formula  symmetry  case  measured  functional  calculated bandgap energy [eV]
WO3  Pbca  -  WO3 (phase not stated): band gap = 2.6 eV (direct)  HSE06@PBE  3.0
WHfN  Cm  +1.12% shear, axes [100] and [001]  -  r²SCAN+rVV10  0.0
ZnCd2MgS4  Pmmm  -  -  PBE  0.3
Y2O3 (yttrium sesquioxide)  R-3  at 2 gigapascals  Y2O3 (Ia-3) at ambient pressure: band gap = 5.6 eV (approximate value)  mBJ  6.1
1T-hafnium(IV) sulfide  P-3m1  -  band gap = 2.0 eV (1T layered)  GW (G0W0@PBE)  1.7
FeCsTe2  C2/c  -  -  PBE  0.3
MoWS2Se2  P3m1  +3.6% shear, axes [11-20] and [0001]  MoWS2Se2 (alloy, P63/mmc): optical gap = 1.74 eV (nanostructure, UV-Vis absorbance)  HSE06@PBE  1.1
SnFe4Zr2C  P4/mmm  -  -  rSCAN  0.0
PbZrO3  Pm-3m  on the lattice of PbTiO3  -  PBE  2.4
MoTaZrSi6  P2  -  -  PW91  0.0
TiFeLa2S6  Fm-3m  at 6 gigapascals  -  PBEsol  0.0
AuI  P42/ncm  -  -  PBE+D3(BJ)  1.3